Calculated properties

| crystal | symmetry | case | expt. | method | result |
|---|---|---|---|---|---|
| B2 CoGa | Pm3̄m, cubic | - | - | r²SCAN | calculated density 9.17 g/cm³; cohesive energy of the solid 3.97 eV atom⁻¹; Fermi-level density of states 0.313 per eV per atom |
| tetragonal Mo3 Ta2 | I4/mmm, tetragonal | - | - | the RPA on the bulk modulus (on r²SCAN's orbitals) | random phase approximation (RPA) bulk modulus B 246 GPa |
| BaCaMgP2 | Cmc21 | - | - | r²SCAN+rVV10 | average volume per atom 26.2 A^3/atom |
| rhombohedral Au1 P1 Si1 | R3m, rhombohedral | (112̄0) surface plane | - | r²SCAN | ionization potential (IP) 5.67 eV |
| P2Br4 | P-1 | - | - | r²SCAN+D4 | calculated density 3.34 g/cm³; energy above the convex hull of competing phases 18 meV/atom |
| Ta3AlC2 | P63/mmc | - | density 12.2 g/cm³ (theoretical density from lattice parameters) | r²SCAN | calculated density 12.45 g/cm³; energy above the convex hull of competing phases -15 meV/atom; cohesive energy of the solid 7.77 eV atom⁻¹; Fermi-level density of states 0.07 per eV per atom |
| chalcopyrite CdGeP2 | I-42d | (116) surface | - | r²SCAN | E_surf 0.78 J m-2 |
| trigonal Ge1 Ni1 O6 Te1 | P3̄1c, trigonal | - | - | r²SCAN+U | E_form -1.43 eV atom⁻¹ |
| monoclinic Ca4 Fe9 O17 | C2, monoclinic | - | - | r²SCAN | E_form -2.10 eV atom⁻¹ |
| hexagonal Al3 Fe1 Nb2 | P6₃/mmc, hexagonal | - | - | r²SCAN | net spin moment 0.00 μB/atom |
| rhombohedral ordered ZnSe₀.₈S₀.₂ | R3m, rhombohedral | - | - | r²SCAN+rVV10 | calculated density 5.14 g/cm³; energy above the convex hull of competing phases 8 meV/atom; cohesive energy of the solid 3.08 eV atom⁻¹ |
| trigonal Ir1 Ti1 Zn1 | P3̄m1, trigonal | - | - | r²SCAN | net spin moment 0.00 μB/atom |
| tetragonal Ca2 H1 Sb1 | P4/nmm, tetragonal | - | - | diffusion Monte Carlo on cohesion (with LDA's fixed nodes, against r²SCAN) | DMC correction to the cohesive energy -0.15 eV atom⁻¹ |
| orthorhombic ordered Ta₀.₅Nb₁.₅Ni | Fmm2, orthorhombic | - | - | r²SCAN | calculated density 10.27 g/cm³; energy above the convex hull of competing phases 1 meV/atom; cohesive energy of the solid 6.28 eV atom⁻¹; Fermi-level density of states 1.11 per eV per atom |
| cubic lithium magnesium nitride | F4̄3m, cubic | (211) surface plane | - | r²SCAN | E_surf 1.65 J m-2 |
| zinc aluminate spinel | Fd3̄m, cubic | - | bulk modulus 209 GPa (gahnite, single crystal, adiabatic, natural crystal, ultrasonic), volume 9.46 Å³/atom (diffraction) | AFQMC on the volume (with the RPA's size correction) | AFQMC bulk modulus 228.7 GPa; AFQMC equilibrium volume 9.49 A^3/atom; ΔV/V (AFQMC − DFT) 0.7 % |
| LiMgH3 | R3c | - | - | r²SCAN+rVV10 | calculated density 1.22 g/cm³; energy above the convex hull of competing phases 10 meV/atom; cohesive energy of the solid 2.44 eV atom⁻¹ |
| orthorhombic Ca3 Ge3 Zn2 | Cmcm, orthorhombic | - | - | r²SCAN | average volume per atom 22.4 A^3/atom |
| orthorhombic As1 N1 V3 | Cmcm, orthorhombic | - | band gap 0 eV (filled Re3B type, a metal, no gap) | PBEsol+DMFT at 600 K, paramagnetic | m*/m_band (DMFT) 1.36; γ_DMFT per f.u. 15.1 mJ/(mol K²); DMFT instantaneous local magnetic moment 1.857 μ_B; long-time local moment from DMFT 0.30 μ_B; DMFT spectral gap in the paramagnetic state 0.0 eV |
| tetragonal Be1 N4 Si2 Zn1 | I4̄, tetragonal | - | - | r²SCAN | calculated dE_g/d ln V -0.48 eV; pressure coefficient of the energy gap (dE_g/dp) 2.2 meV per GPa; calculated change in the minimum direct gap per unit volumetric strain -0.49 eV |
| orthorhombic Cd2 S3 Zn1 | Imm2, orthorhombic | - | - | r²SCAN | average volume per atom 23.3 A^3/atom |
| tetragonal Be1 Hg1 Se2 | I4̄2d, tetragonal | - | - | r²SCAN | K_0 63 GPa |
| monoclinic Ba1 Mg2 O7 Si2 | C2/c, monoclinic | - | - | HSE | calculated E_gap 6.47 eV |
| tetragonal B2 Co2 Hf1 | I4/mmm, tetragonal | - | - | r²SCAN | calculated density 10.56 g/cm³; energy above the convex hull of competing phases 14 meV/atom; cohesive energy of the solid 6.27 eV atom⁻¹; Fermi-level density of states 0.32 per eV per atom |
| monoclinic Co1 O7 Ra2 Si2 | C2/c, monoclinic | - | - | r²SCAN+U | calculated density 5.98 g/cm³; energy above the convex hull of competing phases -21 meV/atom |
| orthorhombic Hf1 N4 Sc3 | Cmmm, orthorhombic | - | - | r²SCAN | shear elastic modulus 181 GPa; modulus of elasticity in tension 430 GPa |
| hexagonal zinc telluride | P6₃mc, hexagonal | - | ZnTe (F-43m): shear modulus 23.5 GPa, Young's modulus 61.3 GPa (bulk sample, nanoindentation) | r²SCAN+rVV10 | shear elastic modulus 25 GPa; modulus of elasticity in tension 64 GPa |
| orthorhombic Ba2 Mn1 Te3 | Pnma, orthorhombic | - | - | a learned potential, quasi-harmonic to first order, on a structure that the potential relaxed and DFT didn't | average linear thermal expansion coefficient at 300 K (machine-learning potential) 15.8 ppm/K; mean Grüneisen constant at 300 K using a machine-learned force field 1.42; MLIP-predicted isochoric thermal pressure coefficient at 300 K 1.59 MPa/K; linear thermal expansion coefficient along the a axis at 300 K from a machine-learning potential 18.4 ppm/K; linear thermal expansion coefficient along the b axis at 300 K from a machine-learned potential 13.6 ppm/K; thermal expansion coefficient along the c axis at 300 K from a machine-learned potential 15.2 ppm/K |
| hexagonal Au1 Ge1 Sc1 | P6₃mc, hexagonal | (112̄3) surface plane | - | LDA | E_surf 1.58 J m-2 |
| tau-manganese aluminum | - | - | MnAl (L1_0, P4/mmm): saturation magnetisation 0.704 T (298 K); MnAl (τ, P4/mmm): ordered moment 1.94 μB (for Mn) | r²SCAN | highest magnetic moment on any atom 3.17 μ_B; saturation magnetization 0.00 T; magnitude of the spin polarisation P at the Fermi energy 0.00 %; energy change from FM to the most stable non-FM ordering -47 meV per magnetic atom |
| monoclinic Cd2 Mg1 Te3 | Cc, monoclinic | - | - | derived from G0W0 from HSE06 | G0W0 correction to the HSE06 band gap 0.51 eV |
| hexagonal Ca2 Pt6 Si3 | P6̄2m, hexagonal | (112̄0) surface plane | - | r²SCAN | E_surf 1.32 J m-2 |